Simulation summary

compound & symmetry & theory & result & measured \\
\hline
NaAlSe2 & I4/mcm & HSE06 & theoretical smallest valence-to-conduction band separation at the same k-point 3.53 eV & - \\
Ca2Hf7O16 & R-3 & HSE06 & theoretical smallest valence-to-conduction band separation at the same k-point 6.03 eV; density ρ 8.63 g cm⁻³; formation energy ΔEcp relative to the most competing phases -1 meV atom⁻¹ & density = 8.346 g/cm³ (powder) \\
Cu2MgIn2S5 & Cm & HSE06 & theoretical smallest valence-to-conduction band separation at the same k-point 1.29 eV & - \\
SiTeS & P-1 & HSE06 & theoretical smallest valence-to-conduction band separation at the same k-point 2.77 eV; density ρ 2.79 g cm⁻³; formation energy ΔEcp relative to the most competing phases 22 meV atom⁻¹ & - \\
Ba2SbCl & R-3m & HSEsol & theoretical smallest valence-to-conduction band separation at the same k-point 1.49 eV; theoretical band gap with SOC 1.19 eV; density ρ 4.63 g cm⁻³; formation energy ΔEcp relative to the most competing phases 75 meV atom⁻¹ & - \\
Lu3BO6 & Cmc21 & HSE06 & theoretical smallest valence-to-conduction band separation at the same k-point 6.35 eV; density ρ 9.07 g cm⁻³; formation energy ΔEcp relative to the most competing phases 77 meV atom⁻¹ & - \\
chalcopyrite cadmium silicon diarsenide & - & HSE06 & theoretical smallest valence-to-conduction band separation at the same k-point 1.52 eV & band gap = 1.55 eV (chalcopyrite, at Γ) \\
C4H6N10 & P21/c & HSE06 & theoretical smallest valence-to-conduction band separation at the same k-point 5.39 eV; density ρ 1.27 g cm⁻³; formation energy ΔEcp relative to the most competing phases 126 meV atom⁻¹ & - \\
Rb2AgCrCl6 & Fm-3m & HSE06 & theoretical smallest valence-to-conduction band separation at the same k-point 3.02 eV & - \\
ordered AgGa0.5Al0.5O2 & C2/m & HSE06 & theoretical smallest valence-to-conduction band separation at the same k-point 2.84 eV & - \\
orthorhombic indium(III) molybdate & - & r2SCANh & theoretical smallest valence-to-conduction band separation at the same k-point 5.42 eV; density ρ 3.76 g cm⁻³; formation energy ΔEcp relative to the most competing phases -48 meV atom⁻¹ & - \\
CuGa2AsTe2 & I-4m2 & HSE06 & theoretical smallest valence-to-conduction band separation at the same k-point 0.87 eV; theoretical band gap with SOC 0.67 eV & - \\
AgZn3InS5 & P1 & HSE06 & theoretical smallest valence-to-conduction band separation at the same k-point 2.41 eV; theoretical band gap with SOC 2.41 eV & - \\
ordered Mg0.5Cd0.5O & R-3m & HSE06 & theoretical smallest valence-to-conduction band separation at the same k-point 3.44 eV; density ρ 6.27 g cm⁻³; formation energy ΔEcp relative to the most competing phases 60 meV atom⁻¹ & - \\
Lu2Mo4O15 & P21/c & HSE06 & theoretical smallest valence-to-conduction band separation at the same k-point 5.01 eV; theoretical band gap with SOC 4.92 eV; density ρ 4.88 g cm⁻³; formation energy ΔEcp relative to the most competing phases 21 meV atom⁻¹ & - \\
trizinc dinitride (Zn3N2) & Ia-3 & HSE06 & theoretical smallest valence-to-conduction band separation at the same k-point 0.88 eV; density ρ 6.44 g cm⁻³; formation energy ΔEcp relative to the most competing phases 67 meV atom⁻¹ & density = 6.22 g/cm³ (cubic, 298 K); Zn3N2 (cubic anti-bixbyite, Ia-3): band gap = 1.2 eV (film, optical transmittance and reflectance) \\
K3I2Br & P-3m1 & HSE06 & theoretical smallest valence-to-conduction band separation at the same k-point 4.86 eV & - \\
Sr3Rh(CN)3 & P63/m & HSE06 & theoretical smallest valence-to-conduction band separation at the same k-point 1.81 eV & - \\
ordered Ge0.25Si0.75 & P-4m2 & HSE06 & theoretical smallest valence-to-conduction band separation at the same k-point 1.20 eV; density ρ 3.14 g cm⁻³; formation energy ΔEcp relative to the most competing phases 10 meV atom⁻¹ & - \\
LiBiSi2O6 & C2/c & HSE06 & theoretical smallest valence-to-conduction band separation at the same k-point 5.12 eV; theoretical band gap with SOC 4.68 eV; density ρ 5.19 g cm⁻³; formation energy ΔEcp relative to the most competing phases 43 meV atom⁻¹ & - \\
ZnGa2GeN4 & Pmn21 & r2SCAN+rVV10 & theoretical smallest valence-to-conduction band separation at the same k-point 2.33 eV & ZnGa2GeN4 (alloy, P63mc): band gap = 3.02 eV \\
TaVO4 & I41md & HSE06 & theoretical smallest valence-to-conduction band separation at the same k-point 2.81 eV; theoretical band gap with SOC 2.77 eV & - \\
Sc6IrO12 & R-3 & HSE06 & theoretical smallest valence-to-conduction band separation at the same k-point 2.13 eV; theoretical band gap with SOC 1.94 eV & - \\
K3GdI6 & P21/c & HSE06 & theoretical smallest valence-to-conduction band separation at the same k-point 4.21 eV; theoretical band gap with SOC 3.78 eV & - \\